A (10-10) thin film of Ga2Pd2ScLa (thickness ≈ 12 Å, In substituted for the outermost Ga) was studied in optPBE-vdW, where its density of states within about 0.2 eV of the Fermi level equals 0.788 states/eV per atom.
Within r²SCAN+D3(BJ), a Sn atom occupying a Se lattice site (site 2 of 3) in monoclinic ZrSe3 (P21/m, No. 11) (1 out of 24) is found to have a lattice constant a of 5.321 Å, a lattice constant b of 3.750 Å, a lattice constant c of 9.722 Å, a mean distance from the doped site to its nearest neighbour of 2.648 Å and a change in volume per atom of -0.718 %.
hexagonal Ti4C3Bi (P63/mmc, No. 194) was studied in v2-sregTM, where its density of states within about 0.4 eV of the Fermi level equals 0.489 states/eV per atom.
Within DFT-HSE06, a Bi atom occupying an Ag lattice site in orthorhombic Ag2O3 (Fdd2, No. 43) (1 out of 12) (remark: doubtful: it includes the strain energy of another functional's geometry) is found to have a substitution energy of -2.5 eV.
Within DFT (LDA), Ba2YHfO6 (Fm-3m) (remark: doubtful: a missing or small moment may come from starting with too little spin, or none) is found to have a density of states within about 0.4 eV of the Fermi level of 0.781 states/eV per atom.
Within DFT (LDA), an As atom occupying a S lattice site (site 5 of 8) in triclinic V3MoS8 (P1, No. 1) (1 out of 16) is found to have a density of states within about 0.4 eV of the Fermi level of 0.620 states/eV per atom, a spin polarisation near the Fermi level of -4.10 %, a net spin moment of the cell of 3.138 μB and a largest spin moment on one atom of 0.896 μB.
a (010)-oriented monoclinic VScO4 surface (P2/c, No. 13) (5.2 Å thick film) was studied in HISS, where its theoretical smallest direct gap equals 5.145 eV. When bulk VScO4 (I41/amd) is measured, the optical gap is 3.49 eV (77 K, lowest band of the luminescence excitation spectrum).
Within DFT-PBEsol, the (100) surface of Rb2PdP2 (Cmcm) (6.5 Å film) is found to have an electron affinity of 0.9 eV.